Simulation summary

Calculations on LaSbS2Br2 in P2_1/c with B3LYP (remark: it relaxed far from the starting structure) yield a cell parameter a of 8.815 angstrom, a lattice parameter b of 9.489 angstrom, a lattice parameter c of 20.598 angstrom and an angle between the a and c axes of 102.85 degrees.
With r²SCAN, we obtain for eulytine (Bi4Si3O12) a cell parameter a of 10.311 angstrom. When Bi4Si3O12 (I-43d) is measured, a = 10.287 Å (diffraction).
Calculations on Re3B in Cmcm with HSEsol yield a cell parameter a of 2.872 angstrom, a lattice parameter b of 9.269 angstrom and a lattice parameter c of 7.218 angstrom. In the lab, it shows a = 2.89, b = 9.313, c = 7.258 Å (diffraction, on the paper's own axes).
With r²SCAN, we obtain for hexagonal VB2 a cell parameter a of 2.986 angstrom and a lattice parameter c of 3.013 angstrom. Experiment gives it a = 3, c = 3.06 Å (C32).